1. rhombohedral Hf3Nb3Sn2 in R-3, rhombohedral, 2/2 SL: r²SCAN density ρ 10.84 g/cc, mean distance to the closest neighbouring atom 2.716 angstrom, a 7.684 angstrom, unit cell dimension c 18.90 angstrom, average distance from Hf to its 14 nearest neighbors 3.181 angstrom, average distance from Nb to its 14 nearest neighbors 3.146 angstrom
2. Pt4NiCu3 in P4/mmm: LDA formation energy -0.1 eV atom⁻¹
3. tetragonal TiFe2Al in P4/mmm, tetragonal: PBEsol magnetic moment per atom 0.1 μB/atom [lab value: TiFe2Al (phase not stated): saturation moment per atom = 0.0275 μB (4.2 K)]
4. tetragonal HfTiGe in P4/nmm, tetragonal: r²SCAN a 3.793 angstrom, unit cell dimension c 7.343 angstrom, density ρ 9.397 g/cc, mean distance to the closest neighbouring atom 2.720 angstrom, average distance from Hf to its 5 nearest neighbors 2.775 angstrom
5. rhombohedral Ti2Ru3BiSb in R3m, rhombohedral, 1/1 SL: r²SCAN formation energy -0.4 eV atom⁻¹
6. Ir3PtCo2 in P3m1: r²SCAN electronic DOS in a window of about ±0.4 eV centered on the Fermi energy 0.987 states/eV per atom, spin polarisation near the Fermi level -15.15 %, maximum spin magnetic moment on a single atom 2.042 μ_B
7. Zr4Mn in I4/m: MACE-MPA-0 (machine-learned potential) elastic constant C44 17.43 GPa, VRH Poisson's ratio 0.384, longitudinal sound velocity vl (polycrystalline) 4.285 km/s, speed of sound (shear waves, polycrystal) 1.862 km/s, elastic-constant Debye temperature TD 228.9 K
8. ordered In0.5Ga0.5Se, two-dimensional crystal, 2L, θ = 180°, Se-over-hollow registry: LDA (remark: doubtful) VBM depth below vacuum 5.5 eV
9. orthorhombic ordered InSe0.5S0.5 in Pmn21, orthorhombic, 2/2 SL: PBEsol (remark: doubtful: it relaxed to a cell whose proportions differ from the given one's by over 8%) absorption edge at α = 10 μm⁻¹ 1.595 eV, reflectivity at 589 nm 42.05 %, 589 nm refractive index 4.380, extinction coefficient k at 589 nm 1.136, 193 nm refractive index 1.520, extinction coefficient k at 193 nm 2.262
10. orthorhombic RuWCo2 in Pmm2, orthorhombic, 1/1 SL: PBEsol electronic DOS in a window of about ±0.4 eV centered on the Fermi energy 0.986 states/eV per atom, spin polarisation near the Fermi level 1.84 %, maximum spin magnetic moment on a single atom 0.121 μ_B
11. cassiterite (tin dioxide): PBEsol Hill-averaged shear modulus GH 87.77 GPa, VRH-averaged elastic modulus E 228.3 GPa, elastic constant C11 228.7 GPa, elastic constant C12 161.2 GPa, elastic constant C13 142.8 GPa, elastic constant C33 402.6 GPa [lab value: shear modulus = 98 GPa (polycrystal, 293 K), Young's modulus = 263 GPa (298 K), C11 = 261.7 GPa (cassiterite (rutile structure), 298 K), C12 = 177.2 GPa (single crystal), C13 = 155.5 GPa (cassiterite (rutile structure), 298 K), C33 = 449.6 GPa (cassiterite (rutile structure), 298 K)]
12. orthorhombic ordered K0.5Rb0.5BrF in Cmmm, orthorhombic, 1/1 SL: GW (G0W0@r²SCAN) theoretical electronic band gap 5.5 eV
13. Ca2In2S5, two-dimensional crystal, 2L, θ = 180°, S atop S: LDA CBM depth below vacuum 5.2 eV
14. hexagonal Ti4SnSb in P-6m2, hexagonal, 1/1 SL: r²SCAN-L (remark: doubtful: it includes the strain energy of another functional's geometry) formation energy -0.3 eV atom⁻¹
15. FeCo2Zn in Fm-3m: r²SCAN formation energy -0.1 eV atom⁻¹
16. SrLaAu4Sn4 in P4/nmm, 2 + 2 superlattice: PBEsol formation energy -0.6 eV atom⁻¹
17. tetragonal MnRhZn2 in P4/mmm, tetragonal: MACE-MPA-0 (machine-learned potential) Hill-averaged shear modulus GH 51.31 GPa, VRH-averaged elastic modulus E 136.9 GPa, elastic constant C11 195.9 GPa, elastic constant C12 122.7 GPa, elastic constant C13 122.9 GPa, elastic constant C33 140.8 GPa
18. PbZnSe2, two-dimensional crystal, 2L, θ = 180°, Se atop Se: r²SCAN+rVV10 (remark: doubtful) vacuum work function 2.6 eV
19. Mg3ZnSe2S2 in Cmm2, 1 + 1 superlattice: vdW-DF2 formation energy -1.4 eV atom⁻¹
20. trigonal dimolybdenum carbide in P-3m1, trigonal: PBEsol+DMFT maximum dynamically screened moment of a d shell in the paramagnetic state 0.061 μ_B, largest instantaneous d-shell moment m_inst 1.749 μ_B, mass enhancement m*/m 1.102
21. cubic Cu3Li in Pm-3m, cubic: MACE-MPA-0 (machine-learned potential) formation energy 0.0 eV atom⁻¹
22. cubic W3Ge in Pm-3n, cubic: LAK theoretical electronic band gap 0.0 eV
23. trigonal ordered Ba0.5Sr0.5ZrAs2 in P-3m1, trigonal, 2/2 SL: r²SCAN (remark: doubtful: differences from other cells or methods may come from unequal k-meshes, smearings or other settings) electronic DOS in a window of about ±0.4 eV centered on the Fermi energy 0.164 states/eV per atom
24. rhombohedral Rh2PtTi2Al2 in R3m, rhombohedral, 1/1 SL: RPA@r²SCAN formation energy -0.9 eV atom⁻¹